{"formula": "tetragonal HgAt2", "sg": "I-42d", "xc": "DFT (PBEsol)", "volume [Å³/atom]": 42.3}
{"formula": "PuGa3", "sg": "Pm-3m", "xc": "HSE06 hybrid DFT", "volume [Å³/atom]": 19.2}
{"formula": "orthorhombic SnGe6Se3S2Te2", "sg": "Imm2", "case": "pressure: 1 GPa", "xc": "SOGGA11", "remark": "doubtful: it relaxed to a cell whose proportions differ from the given one's by over 8%", "volume [Å³/atom]": 21.7}
{"formula": "AlBiSe", "sg": "Pnma", "xc": "r2SCAN meta-GGA", "volume [Å³/atom]": 28.9}
{"formula": "tetragonal Ca3Sc2O6", "sg": "I4/mmm", "xc": "SG4", "volume [Å³/atom]": 13.6}
{"formula": "trigonal Cd3Zn5S6Se2", "sg": "P3m1", "xc": "DFT (PBEsol)", "volume [Å³/atom]": 22.0}
{"formula": "trigonal Zr3TaSi2", "sg": "P-3m1", "xc": "PET-OMat-S (machine-learned potential)", "volume [Å³/atom]": 18.4}
{"formula": "cubic V6PdGa", "sg": "Pm-3", "xc": "DFT (PBEsol)", "volume [Å³/atom]": 13.4}
{"formula": "orthorhombic Zr3Ge4", "sg": "Cmcm", "case": "(100) in-plane biaxial strain of -1%", "xc": "PET-MAD-S 1.6 (machine-learned potential)", "volume [Å³/atom]": 18.5}
{"formula": "CuIn2PSe2", "sg": "I-4m2", "xc": "SevenNet-0 (machine-learned potential)", "volume [Å³/atom]": 25.7}
{"formula": "KGaBr6", "sg": "P1", "case": "-3% uniaxial strain along [001]", "xc": "r2SCAN meta-GGA", "volume [Å³/atom]": 37.7}
{"formula": "BaCu2SiSe4", "sg": "I222", "case": "+1.6% uniaxial strain along [100]", "xc": "r2SCAN meta-GGA", "volume [Å³/atom]": 25.6}
{"formula": "PbZn2O3", "sg": "Immm", "xc": "vdW-DF-cx", "volume [Å³/atom]": 12.7}
{"formula": "tetragonal CuAuInAlTe4", "sg": "I-4", "case": "(110) in-plane biaxial strain of -0.8%", "xc": "DFT (PBEsol)", "volume [Å³/atom]": 29.3}
{"formula": "IrCo2AgAl4", "sg": "C2", "xc": "MACE-MPA-0 (machine-learned potential)", "volume [Å³/atom]": 13.3}
{"formula": "tetragonal Ti5SnSi2", "sg": "I4/mcm", "xc": "r2SCAN meta-GGA", "volume [Å³/atom]": 16.6}
{"formula": "rhombohedral ordered Mg0.5Hg0.5Se", "sg": "R3m", "xc": "r2SCAN meta-GGA", "volume [Å³/atom]": 27.9}
{"formula": "orthorhombic Co5Si6", "sg": "Immm", "xc": "HSEsol", "volume [Å³/atom]": 10.7}
{"formula": "Al4SnGeTe2", "sg": "I-4", "case": "-2.4% uniaxial strain along [110]", "xc": "HSE06 hybrid DFT", "volume [Å³/atom]": 28.1}
{"formula": "hexagonal ZrPo", "sg": "P6_3/mmc", "case": "+1.5% uniaxial deformation along [1-100]", "measured": "unstrained ZrPo (P63/mmc): volume = 24.30 Å³/atom (diffraction)", "xc": "PBEsol+SOC", "volume [Å³/atom]": 25.3}
{"formula": "Cs3TaSe4", "sg": "I-42m", "xc": "DFT (PBEsol)", "volume [Å³/atom]": 49.3}
{"formula": "orthorhombic CoPtNi2Si4", "sg": "Amm2", "case": "Amm2-ordered, unlike-pair fraction 50%", "xc": "SevenNet-0 (machine-learned potential)", "remark": "doubtful: it relaxed to a cell whose proportions differ from the given one's by over 8%", "volume [Å³/atom]": 12.3}
{"formula": "tetragonal CrNi6Sb", "sg": "P4/mmm", "case": "+1.6% uniaxial deformation along [110]", "xc": "DFT (PBEsol)", "volume [Å³/atom]": 11.6}
{"formula": "monoclinic Cu2HgSiSeTe3", "sg": "Cc", "xc": "PET-MAD-S 1.6 (machine-learned potential)", "volume [Å³/atom]": 27.0}